First-principles data

trigonal NbMoCN [P3m1], -2.4% (0001) biaxial strain by DFT-PBE → unit-cell parameter a 2.863 Å, unit-cell edge length c 5.851 Å, density ρ 8.590 g/cm^3, average nearest-neighbour interatomic distance 2.187 Å, minimum distance from Mo to its nearest neighbors 2.161 Å, longest center-to-vertex distance in the Mo coordination polyhedron 2.207 Å
Li2TaNbO6 [R-3] by DFT-PBE → unit-cell parameter a 5.203 Å, unit-cell edge length c 13.83 Å, density ρ 5.897 g/cm^3, average nearest-neighbour interatomic distance 1.996 Å
monoclinic ordered GeS₀.₂₅Se₀.₅Te₀.₂₅ [Pm], under uniaxial strain of +0.75% in the [100] direction by r2SCAN+rVV10 → unit-cell parameter a 4.604 Å, length of lattice vector b 3.839 Å, unit-cell edge length c 11.03 Å, density ρ 5.179 g/cm^3, average nearest-neighbour interatomic distance 2.527 Å, minimum distance from Se to its nearest neighbors 2.553 Å
trigonal copper iron selenide (Cu₅FeSe₆) [P3m1], +3% (0001) biaxial strain by DFT-PBEsol → unit-cell parameter a 3.953 Å, unit-cell edge length c 17.23 Å, density ρ 6.036 g/cm^3, average nearest-neighbour interatomic distance 2.376 Å, minimum distance from Se to its nearest neighbors 2.342 Å, longest center-to-vertex distance in the Se coordination polyhedron 2.432 Å
trigonal ordered Hg₀.₂₅Zn₀.₇₅S₀.₅Te₀.₅ [P3m1], -2% (0001) biaxial strain by DFT-PBEsol → unit-cell parameter a 4.050 Å, unit-cell edge length c 27.50 Å, density ρ 6.088 g/cm^3, average nearest-neighbour interatomic distance 2.435 Å, minimum distance from Te to its nearest neighbors 2.561 Å, longest center-to-vertex distance in the Te coordination polyhedron 2.768 Å
Ge7Si3 [R3m], at 1 GPa by DFT-PBE → unit-cell parameter a 3.985 Å, unit-cell edge length c 48.75 Å, density ρ 4.404 g/cm^3, average nearest-neighbour interatomic distance 2.420 Å, minimum distance from Ge to its nearest neighbors 2.416 Å, longest center-to-vertex distance in the Ge coordination polyhedron 2.480 Å
hexagonal Fe₂Se₃O₉ [P6₃/m], under uniaxial strain of +3% in the [0001] direction by DFT (r2SCAN) (remark: not the ground state) → unit-cell parameter a 7.853 Å, unit-cell edge length c 7.567 Å, density ρ 4.049 g/cm^3, average nearest-neighbour interatomic distance 1.739 Å, minimum distance from Se to its nearest neighbors 1.699 Å, longest center-to-vertex distance in the Se coordination polyhedron 1.735 Å [lab value: unstrained Fe2Se3O9 (P63/m): a = 7.872, c = 7.326 Å (293 K, diffraction)]
monoclinic Hf₄AlSiC₂ [Pm], pressurized to 20 GPa by DFT-PBEsol → unit-cell parameter a 4.858 Å, length of lattice vector b 3.143 Å, unit-cell edge length c 7.372 Å, density ρ 11.83 g/cm^3, average nearest-neighbour interatomic distance 2.232 Å, average Hf-site bond length (first coordination sphere) 2.262 Å
orthorhombic titanium molybdenum nitride (Ti₃MoN₂) [Imm2] by DFT (r2SCAN) → unit-cell parameter a 4.170 Å, length of lattice vector b 4.175 Å, unit-cell edge length c 8.593 Å, density ρ 5.940 g/cm^3, average nearest-neighbour interatomic distance 2.026 Å, minimum distance from Ti to its nearest neighbors 1.983 Å
stannite-type Cu₂CdSnSe₄, -0.8% (001) biaxial strain by DFT-PBEsol → unit-cell parameter a 5.758 Å, unit-cell edge length c 11.52 Å, density ρ 5.862 g/cm^3, average nearest-neighbour interatomic distance 2.443 Å, minimum distance from Cu to its nearest neighbors 2.387 Å, longest center-to-vertex distance in the Cu coordination polyhedron 2.387 Å [lab value: unstrained Cu2CdSnSe4 (tetragonal, I-42m): a = 5.826 Å, density 5.75 g/cm³]
antifluorite Rb₂Se by DFT (r2SCAN) → unit-cell parameter a 8.052 Å, density ρ 3.179 g/cm^3, average nearest-neighbour interatomic distance 3.487 Å, minimum distance from Rb to its nearest neighbors 3.487 Å, longest center-to-vertex distance in the Rb coordination polyhedron 3.487 Å [lab value: a = 8.01 Å (quoted from the D'Ans-Lax handbook), density 3.22 g/cm³]
cubic CaSrFeBiO₆ [F-43m], pressurized to 4 GPa by DFT-PBEsol → unit-cell parameter a 7.980 Å, density ρ 6.385 g/cm^3, average nearest-neighbour interatomic distance 2.069 Å, ⟨dNN⟩ (Ca site, 12-fold coordination) 2.826 Å
rhombohedral gallium aluminum oxide (GaAlO₃) [R3c], -3% (0001) biaxial strain by DFT-PBE → unit-cell parameter a 4.791 Å, unit-cell edge length c 13.59 Å, density ρ 5.335 g/cm^3, average nearest-neighbour interatomic distance 1.871 Å, minimum distance from O to its nearest neighbors 1.862 Å, longest center-to-vertex distance in the O coordination polyhedron 2.087 Å
Ca3V2O8 [C2/m] by PBE+U → unit-cell parameter a 10.21 Å, length of lattice vector b 5.604 Å, unit-cell edge length c 6.788 Å, lattice parameter β (conventional cell) 113.6 degrees
Cr3Si-type Mo₃Pt by DFT-PBE → unit-cell parameter a 5.009 Å, density ρ 12.76 g/cm^3, average nearest-neighbour interatomic distance 2.579 Å, minimum distance from Pt to its nearest neighbors 2.800 Å, longest center-to-vertex distance in the Pt coordination polyhedron 2.800 Å [lab value: a = 4.989 Å (A15)]
Pb6S5Se [P-3m1], +1.2% biaxial strain in the (0001) plane by DFT-PBE → unit-cell parameter a 4.321 Å, unit-cell edge length c 20.67 Å, density ρ 7.366 g/cm^3, average nearest-neighbour interatomic distance 3.025 Å, minimum distance from S to its nearest neighbors 3.016 Å, longest center-to-vertex distance in the S coordination polyhedron 3.020 Å